Calculated properties

Crystal & Space group & Case & Theory & V/N [Å³ per atom] & observed \\
\hline
InGaO3 & Cm & +2% uniaxial strain along [010] & PET-MAD-S 1.6 (machine-learned potential) & 12.0 & unstrained InGaO3 (P63/mmc): volume 11.42 Å³/atom (diffraction) \\
CuPt-ordered In$_{0.5}$Ga$_{0.5}$Sb & R3m & -2% biaxial strain parallel to (11$\bar{2}$0) & PET-OMat-S (machine-learned potential) & 32.5 & - \\
Br6 K2 Sn1 & P2$_{1}$/c & -1.5% biaxial strain parallel to (001) & SevenNet-l3i5 (machine-learned potential) & 36.3 & - \\
SnTeO5 & Pnma & - & PBE & 18.6 & - \\